{"formula": "Mg2Zn3S4Se", "sg": "R3m", "xc": "rev-vdW-DF2", "heat of formation [eV/atom]": -1.09}
{"formula": "LiHg2Si2", "sg": "P4/mbm", "xc": "DFT-r2SCAN", "mass density [g cm⁻³]": 7.874, "mean nearest-neighbour distance [Å]": 2.572, "unit-cell edge length a [Å]": 7.014, "c-axis length [Å]": 3.980, "mean distance d_avg of the 13 nearest atoms from the Hg site [Å]": 3.166}
{"formula": "LiCl", "sg": "P63mc", "measured": "LiCl (Fm-3m): volume = 17.00 Å³/atom (diffraction)", "xc": "r²SCAN+D4", "volume per atom [Å^3/atom]": 20.2}
{"formula": "SrPbCl4", "sg": "P4/nmm", "xc": "PET-MAD-S 1.6+D3(BJ) (machine-learned potential)", "remark": "without LO-TO splitting", "highest Γ-point phonon frequency [1/cm]": 263}
{"formula": "RuRhCo2", "sg": "C2/m", "case": "-1% biaxial strain in the (100) plane", "xc": "PET-OMat-S (machine-learned potential)", "volume per atom [Å^3/atom]": 12.3}
{"formula": "Ga2AlP2As", "sg": "P3m1", "xc": "DFT-PBE", "lowest ω_opt(Γ) (< 0 if imaginary) [1/cm]": 64.54}
{"formula": "NiAgAl3", "sg": "P3m1", "case": "+2.4% biaxial strain in the (0001) plane", "xc": "r²SCAN+rVV10", "N(E) within ~0.4 eV of E_F [states/eV per atom]": 0.203, "strain energy [meV per atom]": 14.66, "mean in-plane stress (negative in compression) [GPa]": 6.129}
{"formula": "Mg3MnO4", "sg": "C2/m", "case": "-1.5% uniaxial strain along [001]", "xc": "DFT-PBEsol", "largest Mg–ligand distance in the first coordination shell [Å]": 2.130, "mean transverse strain ε_trans [%]": 0.356}